{"compound": "monoclinic ordered Cd0.25Hg0.25Zn0.5S", "space_group": "No. 8", "method": "HSE", "theoretical minimum vertical band gap [eV]": 1.996}
{"compound": "GaSe", "space_group": "P63/mmc", "system": "started as NiAs type", "method": "rev-vdW-DF2", "average DOS within approximately ±0.2 eV of the Fermi level [states/eV per atom]": 0.305, "average vF [10⁵ m/s]": 7.655, "energy per atom referenced to the P63/mmc structure [meV/atom]": 187.2}
{"compound": "rhombohedral GaAlSrB2O7", "space_group": "No. 146", "system": "(0001) in-plane biaxial strain of +3%", "method": "optPBE-vdW", "E_strain [meV/atom]": 14.00, "half-trace of the in-plane stress tensor (compression negative) [GPa]": 5.246}
{"compound": "tetragonal ordered Rb0.5Li0.5GaS2", "space_group": "No. 82", "method": "GGA-PBEsol", "CBM effective mass [m_0]": 0.34}
{"compound": "Al2O3", "space_group": "P63/mmc", "system": "on the lattice of Ga2O3", "method": "r²SCAN", "nearest-neighbor distance averaged over all atoms [Å]": 1.942, "average distance from the Al site to the atoms in its nearest-neighbour shell [Å]": 1.982}
{"compound": "tetragonal InAu2", "space_group": "No. 140", "method": "MS-PBEl", "remark": "doubtful: it includes the strain energy of another functional's geometry", "formation energy [eV/atom]": -0.16}
{"compound": "tetragonal Y2MgSiN4", "space_group": "No. 121", "method": "r²SCAN+D3(BJ)-ATM", "formation energy [eV/atom]": -1.38}
{"compound": "AlB4N5", "space_group": "Imm2", "system": "+2% biaxial strain in the (001) plane", "method": "HSEsol", "theoretical minimum vertical band gap [eV]": 4.499}
{"compound": "tetragonal NbLaO4", "space_group": "No. 88", "method": "DD-r²SCANH", "theoretical band gap [eV]": 6.71, "lab value": "NbLaO4 (monoclinic fergusonite, C2/c): band gap = 4.35 eV (powder, UV-vis diffuse reflectance)"}
{"compound": "orthorhombic ordered Hf0.25Ti0.75O2", "space_group": "No. 21", "method": "WC", "formation energy [eV/atom]": -3.32}
{"compound": "tetragonal Au2YSi2", "space_group": "No. 139", "method": "GGA-PBEsol", "volume [Å^3/atom]": 18.0}
{"compound": "orthorhombic Si3C", "space_group": "No. 31", "system": "biaxially strained by -1.5% in the (100) plane, cell otherwise fixed", "method": "HSE", "theoretical band gap [eV]": 0.00}